DFT results

Gd5Si3 (P63/mcm) was studied in BLYP, where its unit-cell parameter a equals 8.641 Å and its length of lattice vector c equals 6.635 Å. In experiments on it, a = 8.51 Å.
tetragonal thallium indium diselenide was studied in HSE06+D3, where its unit-cell parameter a equals 7.916 Å and its length of lattice vector c equals 6.782 Å. As measured, TlInSe2 (I4/mcm) has a = 8.075 Å.
PrAs (Fm-3m) was studied in r2SCAN+rVV10, where its unit-cell parameter a equals 6.068 Å. As measured, it has a = 6 Å (NaCl type (B1)).
Within LAK, cubic cerium dioxide is found to have an E_form of -3.71 eV atom⁻¹. In experiments on CeO2 (Fm-3m), the formation enthalpy is -1090.3 kJ/mol (fluorite, 298.15 K).